Simulation summary

## Pt₃TeSe₅ in R3
HSE06+D3(BJ) results
density of states N(E) averaged over approximately EF ± 0.2 eV: 0.123 states/eV per atom

## RbCs₂SbF₆ in Fm3̄m
r2SCAN meta-GGA results
cell volume per atom: 22.7 A^3/atom

## LiAuH2 in R-3m
HSE06 hybrid DFT results
theoretical min. direct gap: 1.232 eV
reciprocal of the direction-averaged inverse hole effective mass: 0.145 mₑ

## CuSr₂N₂O₈ in C2/m
r2SCAN meta-GGA results
mean distance d_avg of the 4 nearest atoms from the N site: 1.389 Å

## ordered Ta₀.₅Nb₀.₅CoAg₂ in P4̄m2
DFT (PBEsol) results
remark: without LO-TO splitting
top zone-centre optical mode: 217 cm⁻¹

## silver bismuth ditelluride (AgBiTe₂) in R3m
r2SCAN+D3(BJ) results
remark: doubtful: it relaxed to a cell whose proportions differ from the given one's by over 8%
cell volume per atom: 36.8 A^3/atom
experimental value: AgBiTe2 (P-3m1): volume = 29.89 Å³/atom (diffraction)

## Sc2TiIn in P4/mmm
PBEsol+DMFT results
largest long-lived d-shell local moment in the paramagnetic state: 0.372 Bohr magnetons
largest instantaneous d-shell magnetic moment: 1.727 Bohr magnetons
ratio of the quasiparticle effective mass to the band mass: 1.155

## CuPbF₄ in C2/m
HSE06 hybrid DFT results
effective mass of electrons: 1.61 mₑ

## alpha-N in Pa-3, at 8 GPa
rev-vdW-DF2 results
cell volume per atom: 13.0 A^3/atom

## MnRhNiGa in Pmmm
DFT (PBEsol) results
density of states N(E) averaged over approximately EF ± 0.2 eV: 0.405 states/eV per atom
mean Fermi velocity ⟨vF⟩: 4.320 10⁵ m/s
spin polarization ratio near the Fermi energy: 2.90 %
maximum site-projected spin moment: 3.507 Bohr magnetons
magnetocrystalline anisotropy energy (positive for an easy axis): -0.117 meV atom⁻¹
MCA energy density (+ easy axis, − easy plane): -1.471 MJ/m³

## TiV4Mo in F-43m
PET-OMat-S (machine-learned potential) results
compression modulus: 172 GPa

## CoSc₂CGe in C2/m
HSE06 hybrid DFT results
theoretical energy gap: 0.00 eV

## ZnAu₂SiS₂Te₂ in C2
PET-MAD-S 1.6 (machine-learned potential) results
cell volume per atom: 24.7 A^3/atom

## ordered Zn₀.₅Hg₀.₅S₀.₇₅Te₀.₂₅ in Pmmm
SevenNet-l3i5 (machine-learned potential) results
remark: without LO-TO splitting
top zone-centre optical mode: 236 cm⁻¹

## La₂AsPO₈ in I4̄, +2% [100] uniaxial strain
HSEsol results
theoretical energy gap: 6.32 eV

## ordered HfSn₀.₅Ge₀.₅O₄ in Cmmm
MACE-MPA-0 (machine-learned potential) results
lowest zone-center optical phonon frequency (negative if imaginary): 86.42 cm⁻¹